[DFT-HSE06] CsLiCdSe2 [I-4m2]: calculated minimum direct energy gap = 2.67 eV
[DFT-r2SCAN] Na4Ba5W7O28 [P-4]: calculated minimum direct energy gap = 4.62 eV
[DFT-HSE06] FeGaTe2 [C2/m]: calculated minimum direct energy gap = 1.01 eV
[DFT-r2SCAN] NaIr(HF2)2F2 [C2/m]: calculated minimum direct energy gap = 2.48 eV
[HSE06+D3] rhombohedral NbSeBr [R3m]: calculated minimum direct energy gap = 1.89 eV, crystallographic density Dx = 6.74 g cm⁻³
[r2SCAN+rVV10] monoclinic HgTe2O5 [P2_1]: calculated minimum direct energy gap = 2.69 eV
[DFT-HSE06] monoclinic KAg3Se2 (potassium silver selenide) [C2/m]: calculated minimum direct energy gap = 0.85 eV, crystallographic density Dx = 5.79 g cm⁻³, energy relative to competing phases = -7 meV atom⁻¹
[DFT-HSE06] tetragonal LiTl4F5 (lithium thallium fluoride) [I4/m]: calculated minimum direct energy gap = 3.26 eV
[DFT-HSE06] Cs2Hf(BO3)2 [R-3m]: calculated minimum direct energy gap = 5.71 eV
[DFT-HSE06] Sr2CaWO6 [I4/m]: calculated minimum direct energy gap = 4.64 eV, crystallographic density Dx = 5.95 g cm⁻³, energy relative to competing phases = 19 meV atom⁻¹; vs measured: Sr2CaWO6 (double perovskite, P21/c): band gap 3.51 eV (powder, optical gap quoted from earlier work)
[DFT-HSE06] Rb2K2H3(OH) [Fmm2]: calculated minimum direct energy gap = 4.37 eV
[DFT-r2SCAN] tetragonal SrLiSCl [P4/mmm]: calculated minimum direct energy gap = 3.52 eV
[HSE06+D3] orthorhombic LiSrSb (lithium strontium antimonide) [Pnma]: calculated minimum direct energy gap = 1.06 eV, crystallographic density Dx = 4.73 g cm⁻³, energy relative to competing phases = -107 meV atom⁻¹
[DFT-HSE06] monoclinic Cs2PoSeS [Cc]: calculated minimum direct energy gap = 1.57 eV, calculated Eg (with SOC) = 1.40 eV
[DFT-HSE06] orthorhombic GaTeCl [Pmn2_1]: calculated minimum direct energy gap = 3.37 eV
[DFT-HSE06] TeOF2 [Cmcm]: calculated minimum direct energy gap = 5.04 eV